First-principles data

PBE+D3(BJ) predicts that MgAg3 [P63/mmc] has an average volume per atom of 17.0 A^3/atom. When MgAg3 (Pm-3m) is measured, the volume is 17.34 Å³/atom (diffraction).
PBE predicts that LaBiAl₂O₆ [I-42m] (at a pressure of 1.5 GPa) has an average volume per atom of 11.0 A^3/atom.
EAM (force field) predicts that W₂AgPt [Pmm2] has an average volume per atom of 17.0 A^3/atom.
PBEsol gives Cu₂GaAlO₄ [P-3m1] (biaxial ε∥ = +1%, (0001) plane) an average volume per atom of 10.6 A^3/atom.